DFT results

1. WTi₃O₈ (C2, #5), nitrogen incorporated on the oxygen sublattice (site 3 of 3), 1/24 substitution: HSE06 (remark: doubtful: the cells may be in different spin or electronic states, so their differences needn't come from the stated change) electronic density of states near the Fermi level (within about 0.4 eV) 0.074 states/eV per atom, spin polarisation in the vicinity of the Fermi level 68.50 %, net magnetic moment of the simulation cell (spin only) 4.956 Bohr magnetons, largest local spin magnetic moment μ_spin 0.507 Bohr magnetons
2. IrGe4 (P3121), Sn substituting for Ge (site 2 of 3), 1 in 24: HSE06 substitution energy E_sub 0.2 eV
3. MgNbCo₂ (Fm3̄m, #225), (110) facet, t_film = 10.6 Å: PBEsol work function φ 4.3 eV
4. WTiMo₂Se₇S (P1, #1), intermediate pair configuration: HSE06+D3(BJ) (remark: doubtful: it includes the strain energy of another functional's geometry) pair binding energy (negative = bound) 0.083 eV
5. IrGe (Pnma, #62), (100) facet, t_film = 8.3 Å: HSE06 computed electronic band gap 0.0 eV; vs experiment: bulk IrGe (Pnma): band gap 0 eV (a metal, no gap)
6. cinnabar-type mercury oxide, iridium incorporated on the mercury sublattice, 1/12 substitution: LDA net magnetic moment of the simulation cell (spin only) 1.011 Bohr magnetons, largest local spin magnetic moment μ_spin 0.664 Bohr magnetons
7. Nb₇Rh₆ (R3̄m, #166), (101̄1) facet, t_film = 13.3 Å: r2SCAN γ_surf 2.6 J/m²
8. Hf₂Zr₂S₇Se (P3m1, #156), phosphorus incorporated on the sulfur sublattice (site 1 of 7), 1/28 substitution: r²SCAN+D3(BJ) unit-cell edge length a 3.669 Å, lattice constant c 23.43 Å, average distance from the impurity site to the 3 nearest atoms 2.594 Å, relative change in volume per atom -0.567 %